Calculated properties

With r2SCAN, we obtain for tetragonal Ba4CdSn8TlZn6 (I-42m) a density of 6.816 g/cc, a nearest-neighbor distance averaged over all atoms of 2.941 Å and a ⟨d⟩ from the Cd site to its 4 NNs of 2.855 Å. With PET-OMat-S (machine-learned potential), we obtain for tetragonal Cl4Li2Mn (I-4) a shear modulus (VRH average) of 5.98 GPa, a VRH-averaged elastic modulus E of 15.49 GPa, a single-crystal elastic constant C11 of 17.38 GPa, a single-crystal elastic constant C12 of 11.28 GPa, a single-crystal elastic constant C13 of 9.95 GPa and a single-crystal elastic constant C33 of 17.12 GPa. With AM05, we obtain for rhombohedral AsBa2Br (R-3m) (remark: doubtful: it includes the strain energy of another functional's geometry) a formation energy from the elements of -1.6 eV per atom. With vdW-DF-cx, we obtain for tetragonal Hg2Te7Zn5 (I-4m2) a directionally averaged hole effective mass (harmonic mean) of 0.138 m0. With PBEsol+DMFT, we obtain for WV3S2Se6 (P3m1) a largest long-lived d-shell local moment in the paramagnetic state of 0.584 Bohr magnetons, a largest instantaneous d-shell moment m_inst of 1.862 Bohr magnetons and a mass enhancement factor of 1.556. Calculations on cinnabar-type HgSe (+3.6% shear deformation between [11-20] and [1-100]) with DD-r2SCANH yield a computed lowest direct bandgap of 1.463 eV and a median of the optical transition energies of 4.214 eV. When unstrained HgSe (F-43m) is measured, the band gap is 0.0 eV (zero-gap material). With PBEsol, we obtain for trigonal C2SiZr (P3m1) (+2% (0001) biaxial strain) a lattice parameter a of 3.371 Å, a lattice parameter c of 21.95 Å, a density of 4.408 g/cc, a nearest-neighbor distance averaged over all atoms of 1.983 Å, a shortest bond length from Zr to its first coordination sphere of 2.107 Å and a longest Zr bond length in the first coordination shell of 2.243 Å. With optB88-vdW, we obtain for PtCo3Al4 (P4/mmm) a DOS near EF (about ±0.2 eV) of 0.375 states/eV per atom. Calculations on rhombohedral Br3Fe (R-3) (at 2 GPa) with LDA+U yield a highest spin moment of any atom of 3.858 Bohr magnetons. Experiment gives Br3Fe (R-3) at ambient pressure an ordered moment of 4.9 μB (single crystal, for Fe, 4.8 K, single-crystal neutron diffraction). Calculations on Ni3Sn4 (P-3m1) with PBEsol (remark: doubtful: the average over energy may be far from the value at the Fermi level itself, and can even change the other way) yield a DOS near EF (about ±0.2 eV) of 0.474 states/eV per atom. Calculations on tetragonal In8P7Sb (P-4m2) with PET-OMAD-S (machine-learned potential) (remark: without LO-TO splitting) yield a highest optical phonon frequency at Γ of 327 cm^-1. Calculations on tetragonal LaNaO6Zr2 (P4/mmm) with r2SCAN (remark: doubtful) yield a directionally averaged hole effective mass (harmonic mean) of 1.448 m0. With HSE06, we obtain for tetragonal CuP2Si (I-42d) (under uniaxial strain of -2.4% in the [100] direction) a DOS near EF (about ±0.2 eV) of 0.421 states/eV per atom. With r2SCAN, we obtain for Ag7Ge (Fm-3m) a density of 9.919 g/cc, a nearest-neighbor distance averaged over all atoms of 2.904 Å, a lattice parameter a of 8.214 Å and a ⟨d⟩ from the Ag site to its 12 NNs of 2.904 Å. With SOGGA, we obtain for triclinic As3Li4MnO12V (P1) a frequency of the lowest Γ-point optical mode (negative values denote imaginary frequencies) of 59.62 cm^-1. With SevenNet-l3i5 (machine-learned potential), we obtain for monoclinic CaO6PdSe2 (C2/c) a formation energy from the elements of -1.3 eV per atom. With PBEsol, we obtain for hexagonal AgCu6In (P-6m2) a formation energy from the elements of 0.0 eV per atom. With r2SCAN+D3(BJ), we obtain for orthorhombic PtTaTe5 (Cmcm) (-1.5% (010) biaxial strain) a V/N of 27 Å³/atom. Calculations on orthorhombic Al6PtRh5 (Cmmm) with SevenNet-l3i5 (machine-learned potential) yield a formation energy from the elements of -1.1 eV per atom. Calculations on orthorhombic Au4BiIn2Sb (Fmmm) with r2SCAN yield a DOS near EF (about ±0.4 eV) of 0.360 states/eV per atom. Calculations on HfCr2In (P4/mmm) with PET-OMat-S (machine-learned potential) (remark: not the ground state) yield a shear modulus (VRH average) of 60.22 GPa, a VRH-averaged elastic modulus E of 151.6 GPa, a single-crystal elastic constant C11 of 174.6 GPa, a single-crystal elastic constant C12 of 51.95 GPa, a single-crystal elastic constant C13 of 86.79 GPa and a single-crystal elastic constant C33 of 144.2 GPa. With HSE06, we obtain for rhombohedral CrV3Zr2 (R-3m) a computed electronic band gap of 0.0 eV. Calculations on hexagonal SiSn (P63mc) with r2SCAN yield a V/N of 27 Å³/atom. Calculations on InAl4P4Sb (R3m) with PBEsol yield a computed electronic band gap of 0.2 eV. Calculations on trigonal Al3Ca3O14Sn2V (P321) with r2SCAN yield a formation energy from the elements of -2.7 eV per atom. Calculations on bcc In with r2SCAN yield a lattice parameter a of 3.759 Å, a density of 7.177 g/cc and a nearest-neighbor distance averaged over all atoms of 3.256 Å. Experimentally, In (face-centred tetragonal, I4/mmm) has a density of 7.31 g/cm³ (293 K). Calculations on rhombohedral Co4Ga2MnV (R-3m) (R-3m ordering, 50% unlike pairs) with PET-OMat-S (machine-learned potential) yield a shear modulus (VRH average) of 79.78 GPa, a VRH-averaged elastic modulus E of 207.3 GPa, a single-crystal elastic constant C11 of 307.5 GPa, a single-crystal elastic constant C12 of 115.0 GPa, a single-crystal elastic constant C13 of 95.83 GPa and a single-crystal elastic constant C33 of 319.8 GPa. With SevenNet-0 (machine-learned potential), we obtain for trigonal BaO6RuTi (P-31m) a V/N of 15 Å³/atom. Calculations on YTiTaO6 (P42nm) with SOGGA yield a directionally averaged hole effective mass (harmonic mean) of 2.557 m0. Calculations on rhombohedral Hg3MgS4 (R3m) (+2.4% (0001) biaxial strain) with AM05 yield a strain energy per atom of 8.653 meV per atom and an average in-plane stress (tensile positive) of 2.337 GPa. With HSE06@PBE, we obtain for orthorhombic Cl2NbP2Tl3 (Fmm2) a computed electronic band gap of 1.4 eV. With LAK, we obtain for trigonal AsGa4P2Sb (P3m1) (+1.5% (0001) biaxial strain) (remark: doubtful: so small a gap may close between the k-points) a computed electronic band gap of 0.1 eV.